- V5W4Ru (P4/mmm): PBEsol calculated electronic band gap 0.00 eV
- TlRuF6 (R-3m): SevenNet-0 (machine-learned potential) elastic stiffness coefficient c44 4.48 GPa, Hill-averaged Poisson ratio 0.341, speed of sound (longitudinal, polycrystalline) 2.288 km s⁻¹, aggregate shear-wave velocity VS 1.123 km s⁻¹, θD from elastic constants 146.5 K
- CdPb3SSe3 (Cm): PBEsol atomic volume 26.1 Å3/atom
- scheelite-type VLuO4 (I41/a), C dopant on an O site, sublattice concentration 1/16: r2SCAN net μ_spin per cell 2 μ_B
- RuCs4O4(010) surface (C2/m), film 6.6 angstroms in thickness: HISS magnetization M 0.22 Bohr magnetons per atom
- Sr2SnO4 (Cmce), Ga substituting for Sn, 1 in 4: r2SCAN net μ_spin per cell 1 μ_B, maximum site-projected spin moment 0.221 μ_B
- Mo3Ti (Fm-3m): r2SCAN E_f -0.11 eV atom⁻¹
- NiNaF3 (Cmcm): r2SCAN (remark: not the ground state) lattice parameter a 3.001 Å, b lattice parameter 9.912 Å, c-axis length 7.320 Å; vs observed: a = 3.029, b = 10.053, c = 7.394 Å (single crystal, 293 K, single-crystal synchrotron X-ray diffraction, on the paper's own axes)